DFT results

TiRuIrAl [P4mm] / DFT-PBE (remark: doubtful) / modulus of rigidity (Hill average) 111.8 GPa / Hill Young's modulus E_H 286.8 GPa / elastic modulus C11 342.7 GPa / elastic modulus C12 163.4 GPa / elastic modulus C13 139.5 GPa / elastic modulus C33 408.5 GPa
CoMnFeS4 [Imma, no. 74] / MACE-MPA-0 (machine-learned potential) (remark: not the ground state) / modulus of rigidity (Hill average) 49.28 GPa / Hill Young's modulus E_H 124.2 GPa
Sn2TiZrO6 [P4/mmm, no. 123] / SevenNet-l3i5 (machine-learned potential) / modulus of rigidity (Hill average) 72.44 GPa / Hill Young's modulus E_H 189.2 GPa / elastic modulus C11 260.3 GPa / elastic modulus C12 137.6 GPa / elastic modulus C13 95.73 GPa / elastic modulus C33 282.3 GPa
Fe2Au3 [I4/mmm, no. 139] / MACE-MPA-0 (machine-learned potential) / modulus of rigidity (Hill average) 41.15 GPa / Hill Young's modulus E_H 112.6 GPa / elastic modulus C11 201.8 GPa / elastic modulus C12 106.3 GPa / elastic modulus C13 122.0 GPa / elastic modulus C33 171.9 GPa
BiIn2GaS6 [R3, no. 146] / SevenNet-0 (machine-learned potential) / modulus of rigidity (Hill average) 15.33 GPa / Hill Young's modulus E_H 42.72 GPa / elastic modulus C11 97.98 GPa / elastic modulus C12 65.93 GPa / elastic modulus C13 48.03 GPa / elastic modulus C33 87.43 GPa
HfGeO4 [P21212] / MACE-MPA-0+D3(BJ) (machine-learned potential) / modulus of rigidity (Hill average) 78.76 GPa / Hill Young's modulus E_H 207.4 GPa / Poisson's ratio ν_H in the Hill approximation 0.317 / longitudinal acoustic velocity (polycrystalline average) 6.013 km/s / isotropic aggregate V_S 3.114 km/s / elastic Debye temperature θ_D 470.4 K
zinc blende SiGe [F-43m, no. 216] / DFT-PBE / modulus of rigidity (Hill average) 53.50 GPa / Hill Young's modulus E_H 127.6 GPa / elastic modulus C11 123.4 GPa / elastic modulus C12 42.17 GPa / elastic modulus C44 64.32 GPa
InGaAlSb3 [Cm, no. 8] / DFT-PBEsol / modulus of rigidity (Hill average) 26.58 GPa / Hill Young's modulus E_H 67.58 GPa / Poisson's ratio ν_H in the Hill approximation 0.271 / empirical Vickers hardness estimate 4.014 GPa / longitudinal acoustic velocity (polycrystalline average) 4.030 km/s
Hg7S2Se5 [R3m, no. 160] / Stillinger-Weber (force field) / modulus of rigidity (Hill average) 20.16 GPa / Hill Young's modulus E_H 53.99 GPa / elastic modulus C11 85.66 GPa / elastic modulus C12 42.96 GPa / elastic modulus C13 39.56 GPa / elastic modulus C33 88.29 GPa
ScTaReZn [F-43m, no. 216] / MACE-MPA-0 (machine-learned potential) / modulus of rigidity (Hill average) 65.71 GPa / Hill Young's modulus E_H 174.7 GPa / elastic modulus C11 233.6 GPa / elastic modulus C12 139.8 GPa / elastic modulus C44 82.35 GPa / Poisson's ratio ν_H in the Hill approximation 0.330
Hg5S4Se [R3m, no. 160] / PET-MAD-S 1.6 (machine-learned potential) / modulus of rigidity (Hill average) 12.45 GPa / Hill Young's modulus E_H 34.60 GPa / elastic modulus C11 70.07 GPa / elastic modulus C12 46.81 GPa / elastic modulus C13 38.66 GPa / elastic modulus C33 80.08 GPa
GaAlAsSb [R3m, no. 160] / DFT-PBE / modulus of rigidity (Hill average) 34.03 GPa / Hill Young's modulus E_H 84.55 GPa / elastic modulus C11 106.2 GPa / elastic modulus C12 31.98 GPa / elastic modulus C13 25.72 GPa
CdAl2SnO6 [P-3m1, no. 164] / rev-vdW-DF2 / modulus of rigidity (Hill average) 46.34 GPa / Hill Young's modulus E_H 119.0 GPa / elastic modulus C11 257.6 GPa / elastic modulus C12 111.8 GPa / elastic modulus C13 84.10 GPa / elastic modulus C33 63.02 GPa
PVO4 [Cmmm, no. 65] / SevenNet-0 (machine-learned potential) (remark: not the ground state) / modulus of rigidity (Hill average) 111.4 GPa / Hill Young's modulus E_H 292.5 GPa
TiW6 [Fmmm, no. 69] / PET-OMAD-S (machine-learned potential) / modulus of rigidity (Hill average) 96.30 GPa / Hill Young's modulus E_H 256.8 GPa
2H-SnS2 [P-3m1, no. 164] / PET-OMAD-S+D3(BJ) (machine-learned potential) / modulus of rigidity (Hill average) 25.97 GPa / Hill Young's modulus E_H 65.15 GPa / elastic modulus C11 130.5 GPa / elastic modulus C12 40.17 GPa / elastic modulus C13 22.74 GPa / elastic modulus C33 39.42 GPa; vs lab value: C33 = 39 GPa (2H (also labelled 1T), trigonal berndtite, single crystal, 295 K, rho*v_L^2 from time-domain Brillouin scattering velocity)